Computed values

crystal; symmetry; system; functional; remark; result; lab value
TiMnO4; #119; Fe atom occupying a Mn lattice site, 1 of 5 replaced; PBEsol+DMFT; -; "largest lasting moment of a d shell in the paramagnet 3.714 μB; largest instantaneous moment of a d shell 3.849 μB"; -
Ca6Pd5Ag; -; (010) film, about 15 Å thick ({110} on the underlying cubic axes), with La for the outermost Ca; DFT-r2SCAN; -; density of states within about 0.2 eV of the Fermi level 0.602 states/eV per atom; -
YNbO4; P2/c; neutral O interstitial, 24-atom cell; DFT-PBEsol; -; "calculated widest gap near the Fermi level 3.295 eV; calculated gap between filled and empty levels 3.295 eV"; undoped YNbO4 (C2/c): optical gap = 4.1 eV (absorbance spectrum)
tantalum(V) oxide; #65; Bi atom occupying a Ta lattice site, 25% Bi substitution; DFT-HSE06; -; "lattice constant a 3.886 Å; lattice constant b 13.20 Å; lattice constant c 3.874 Å; mean distance from the doped site to its 6 nearest neighbours 2.058 Å; change in volume per atom 3.367 %"; -
Hf3RhCu2; -; (110) film, about 9 Å thick ({110} on the underlying cubic axes), with Ni for the outermost Cu; HSE03; -; density of states within about 0.2 eV of the Fermi level 0.603 states/eV per atom; -
Cr23C6; #225; Mg atom occupying a Cr lattice site (4-fold site), 1 of 23 replaced; SCAN; -; density of states within about 0.4 eV of the Fermi level 0.831 states/eV per atom; -
ordered Zr0.75Ti0.25Te3; #8; -; HSE06+D3(BJ); doubtful: it includes the strain energy of another functional's geometry; energy of mixing from ZrTe3 and TiTe3 in the P21/m structure 6.067 meV/atom; -
zirconium(IV) selenide; #186; free-standing 2D crystal, 2 layers thick; TASK; -; calculated band gap 1.23 eV; ZrSe2 (P-3m1): band gap = 1.1 eV (film, doped, 1 layer, 300 K, ARPES)
(111)-oriented VCo3 surface; #221; 10.0 Å thick layer; DFT-PBEsol; doubtful; surface energy 3.08 J/m2; -
Fr3Y2LuS6; #12; -; DFT-HSE06; -; "mean distance from Lu to its 6 nearest neighbours 2.739 Å; mean distance from Y to its 6 nearest neighbours 2.776 Å"; -
ordered Ga0.75Al0.25Se; #186; neutral Ga vacancy (site 2 of 3), 48-atom supercell, elemental reference states; r2SCAN+D3(BJ)-ATM; -; formation energy 3.07 eV; -
ordered Sr0.5Ca0.5Ga2; #216; neutral Ca vacancy, 48 atoms per supercell; DFT-r2SCAN; -; "mean outward shift of the defect site's first shell of neighbours 0.018 Å; largest shift of a host atom 0.297 Å"; -